DFT results

TaNiH in Amm2 was studied in GGA-PBE, where its density of electronic states g(E) within roughly 0.2 eV on either side of the Fermi level equals 0.740 states/eV per atom and its mean carrier speed at the Fermi energy equals 4.004 10⁵ m/s.
Within GGA-PBEsol, perovskite-type rubidium niobate in Amm2, #38 is found to have a bulk modulus B of 107 GPa.
Cs2O6IBr in Cm, #8 (-2% biaxial strain in the (001) plane) was studied in GGA-PBEsol, where its calculated minimum vertical band gap equals 2.948 eV.
Within GGA-PBE, titanium iridium silicide (Ti7IrSi8) in Pm, #6 (+0.5% biaxial strain in the (001) plane) is found to have a density of electronic states g(E) within roughly 0.4 eV on either side of the Fermi level of 0.489 states/eV per atom.
titanium tin sulfide (TiSn2S6) in P-3m1, #164 (+0.8% biaxial strain in the (0001) plane) was studied in PBE+D3(BJ), where its V/N equals 21.4 Å³/atom.
Within vdW-DF-cx, Li2CuP in Fm-3m is found to have a density of electronic states g(E) within roughly 0.2 eV on either side of the Fermi level of 0.281 states/eV per atom and a mean carrier speed at the Fermi energy of 5.179 10⁵ m/s.
Within DFT-LDA, CdCl2-type nickel dichloride is found to have a V/N of 18.1 Å³/atom. When it is measured, the volume is 20.31 Å³/atom (diffraction).
tantalum niobium molybdenum phosphide (TaNbMoP3) in P-6, #174 was studied in GGA-PBEsol, where its density of electronic states g(E) within roughly 0.2 eV on either side of the Fermi level equals 0.421 states/eV per atom, its intraband plasma frequency ωp (isotropic average) equals 3.884 eV, its in-plane Drude plasma frequency equals 3.753 eV, its ħω_p,c equals 4.133 eV, its product of resistivity and electron mean free path, averaged over directions equals 15.09 10⁻¹⁶ Ω m² and its bulk resistivity × MFP, basal plane equals 15.23 10⁻¹⁶ Ω m².
lanthanum manganese silicide (LaMnSi2) in Cmcm, #63 (-3% biaxial strain in the (100) plane, other dimensions held) was studied in GGA-PBEsol, where its avg. NN distance rNN equals 2.484 angstrom, its shortest La–neighbor distance in the first coordination shell equals 3.035 angstrom and its distance from La to its farthest first-shell neighbor equals 3.265 angstrom.
BaSrGe2O6 in P4/mmm, #123 was studied in MACE-MPA-0 (machine-learned potential), where its elastic stiffness constant C44 equals 140.3 GPa, its Poisson's ratio (Hill) equals 0.221, its longitudinal wave speed cL in a polycrystal equals 6.857 km/s, its polycrystalline shear wave velocity equals 4.106 km/s and its Debye temperature derived from elastic moduli equals 590.6 K.
Ti3C2Si in P63/mmc was studied in GGA-PBE, where its V/N equals 12.1 Å³/atom. In the lab, it shows a volume of 11.89 Å³/atom (diffraction).
Within GGA-PBE, NbTi3Si2Ge2 in Pmmm (+2.25% uniaxial strain along [010]) is found to have a calculated VBM–CBM gap of 0.00 eV.